1. PdGe (Pmma, #51): DFT (r2SCAN) (remark: doubtful: it includes the strain energy of another functional's geometry) ΔH_f -0.11 eV atom⁻¹
2. AlCuNi (F-43m, #216): PET-OMat-S (machine-learned potential) lowest zone-centre optic mode frequency (negative when imaginary) 200.8 1/cm
3. Li2SbBiO6 (R3, #146): AM05 electron band mass 0.44 m0
4. FeSi-type RuSi (P213, #198), +1.5% uniaxial strain along [001]: DFT (LDA) atomic volume 12.8 Å³/atom
5. MgPbO2 (P4mm), on the lattice of MgSnO2: rev-vdW-DF2 electron band mass 0.37 m0
6. NbLiO3 (Pm-3m, #221): DFT (PBE) lowest zone-centre optic mode frequency (negative when imaginary) -249.2 1/cm, one-third of the trace of the high-frequency dielectric tensor 6.165 [experimental value: NbLiO3 (R3c): electronic permittivity = 4.5 (single crystal, at 1060 nm, square of refractive index at 1.06 um)]
7. alpha-Ga2O3, at 15 GPa: DFT (PBEsol) unit-cell parameter a 4.920 Å, lattice constant c 13.12 Å, density ρ 6.793 g/cm^3, mean distance to the closest neighbouring atom 1.894 Å, mean distance d_avg of the 6 nearest atoms from the Ga site 1.967 Å [experimental value: Ga2O3 (R-3c) at ambient pressure: a = 4.982, c = 13.433 Å (powder); Ga2O3 (corundum, R-3c) at ambient pressure: density = 6.44 g/cm³ (calculated from unit cell)]
8. TaCe3O6Cl3 (P63/m, #176): DFT (PBEsol) atomic volume 14.9 Å³/atom [experimental value: volume = 15.49 Å³/atom (diffraction)]
9. Cu4FeAs2O10 (P-1): DFT (r2SCAN) largest on-site spin moment 4.020 μ_B
10. Co5Ag6Cu (P3m1): MACE-MPA-0 (machine-learned potential) (remark: without LO-TO splitting) top zone-centre optical mode 224 1/cm
11. NaAuTe (P63/mmc), +1% uniaxial strain along [0001]: DFT (PBE) (remark: without LO-TO splitting) top zone-centre optical mode 123 1/cm
12. TiSeN2S (I-4m2): DFT (r2SCAN) DOS within ~0.2 eV of E_F 0.596 states/eV per atom
13. Sr2GeMnO6 (P-3m1, #164), at 6 GPa: DFT (PBEsol) (remark: not the ground state) atomic volume 11.7 Å³/atom
14. LiCuHBr (P3m1): DFT (PBEsol) ΔH_f -0.37 eV atom⁻¹
15. 2H-InCuO2 (P63/mmc, #194): DFT (PBEsol) VRH shear modulus G 37.01 GPa, Hill Young's modulus E_H 101.7 GPa, elastic stiffness constant C11 178.3 GPa, elastic stiffness constant C12 77.58 GPa, elastic stiffness constant C13 109.2 GPa
16. GaTe, sheet: PBE+D3 electron band mass 0.11 m0
17. Al5PAs3Sb (Imm2), +2.4% biaxial strain in the (001) plane: TPSS calculated lowest direct band-gap energy E_dir 1.220 eV
18. Nb3Ga3N8 (Pm, #6), -2% biaxial strain in the (100) plane: DFT (PBE) calculated lowest direct band-gap energy E_dir 1.960 eV
19. HfSi3O8 (P2/m, #10), on the lattice of GeSi3O8: rev-vdW-DF2 electron band mass 0.85 m0
20. NbTiCN (P4/mmm, #123): DFT (PBEsol) atomic volume 10.2 Å³/atom
21. Zr5C2N3 (R-3m, #166), +1.5% biaxial strain in the (0001) plane: DFT (r2SCAN) unit-cell parameter a 3.331 Å, lattice constant c 39.82 Å, density ρ 6.797 g/cm^3, mean distance to the closest neighbouring atom 2.322 Å, minimum first-shell distance around C 2.323 Å, longest C–X distance (X = first-shell neighbor) 2.332 Å
22. WCoCa2S6 (Fm-3m, #225), at 8 GPa: DFT (PBE) (remark: doubtful) DOS within ~0.2 eV of E_F 0.391 states/eV per atom, spin polarization around the Fermi energy 26.85 %
23. Ge3SiO8 (C2/m, #12): DFT (PBEsol) unit-cell parameter a 8.719 Å, unit-cell edge length b 5.669 Å, lattice constant c 4.375 Å, density ρ 5.743 g/cm^3, mean distance to the closest neighbouring atom 1.826 Å, lattice angle β of the conventional cell 90.19 °
24. GeSb2Te4 (R3m, #160): WC (remark: doubtful: it includes the strain energy of another functional's geometry) energy relative to the R-3m phase -88.52 meV/atom
25. CdSnO2 (P4mm, #99): PBE+D3(BJ) atomic volume 17.0 Å³/atom
26. MoWSe4 (Pmmn, #59), +1% uniaxial strain along [010]: MACE-MPA-0+D3(BJ) (machine-learned potential) strain energy E_s 0.423 meV/atom, uniaxial stress (tension positive) 0.649 GPa
27. LiNa7B4O10 (P1, #1), -2% biaxial strain in the (001) plane: SevenNet-l3i5 (machine-learned potential) atomic volume 11.3 Å³/atom
28. CaCoF4 (Cmmm): PBEsol+U largest on-site spin moment 2.791 μ_B
29. half-Heusler PtTiGe (F-43m, #216): PBE+SOC electron band mass 0.53 m0
30. Ti2LaNaO6 (P4/mmm, #123): MACE-MPA-0+D3(BJ) (machine-learned potential) (remark: without LO-TO splitting) top zone-centre optical mode 805 1/cm
31. W2NbTaAs8 (Cm, #8), -3% biaxial strain in the (100) plane: DFT (PBEsol) DOS within ~0.4 eV of E_F 0.310 states/eV per atom, strain energy E_s 32.06 meV/atom, average in-plane normal stress (+ tensile, − compressive) -10.29 GPa
32. WV4TaC6 (P-6, #174): r2SCAN+rVV10 DOS within ~0.4 eV of E_F 0.831 states/eV per atom